Calculated properties

Q: What does rMS-RPBEl give for tetragonal Pd2CuIn (P4/mmm)?
A: The volume is 15 Å³ per atom.

Task: estimate the r2SCAN+rVV10 result for CsKGe2H6 (Pm).
Answer: volume 19 Å³ per atom

Q: What does DFT (PBEsol) give for tetragonal La2RhIn4Si2 (I4/mmm)?
A: The volume is 23 Å³ per atom.

Task: estimate the MS1 result for tetragonal InGa2BN4 (P-4m2).
Answer: volume 11 Å³ per atom

Task: estimate the HSE06 hybrid DFT result for orthorhombic V4CoNi3Si4 (Pmm2).
Answer: volume 13 Å³ per atom

Measurements on unstrained LaTaO4 (Pbca) find a volume of 13.66 Å³/atom (diffraction).
Task: estimate the r2SCAN meta-GGA result for orthorhombic LaTaO4 (Pbca) (biaxial ε∥ = +2.4%, (001) plane).
Answer: volume 14 Å³ per atom

Q: What does DFT (PBEsol) give for orthorhombic In3GaAs4 (Amm2) (biaxial ε∥ = +4.5%, (001) plane)?
A: The volume is 30 Å³ per atom.

Experiment gives NbN (Fm-3m) at ambient pressure a volume of 10.47 Å³/atom (diffraction).
Q: What does DFT (PBEsol) give for hexagonal epsilon-NbN (at p = 3 GPa)?
A: The volume is 10 Å³ per atom.

Q: What does r2SCAN meta-GGA give for tetragonal Ag3AuIn8 (P422)?
A: The volume is 22 Å³ per atom.

Task: estimate the r2SCAN meta-GGA result for rhombohedral Hg3Be2S5 (R3m) (uniaxial [0001] strain of -1%).
Answer: volume 21 Å³ per atom

As measured, C30H12O4 (P-1) at ambient pressure has a volume of 9.88 Å³/atom (298 K, diffraction).
Task: estimate the rVV10 result for C30H12O4 (P-1) (at 6 GPa).
Answer: volume 8 Å³ per atom

Q: What does PET-OMat-S (machine-learned potential) give for tetragonal Nb3Mo2Cu (P4/mmm)?
A: The volume is 16 Å³ per atom.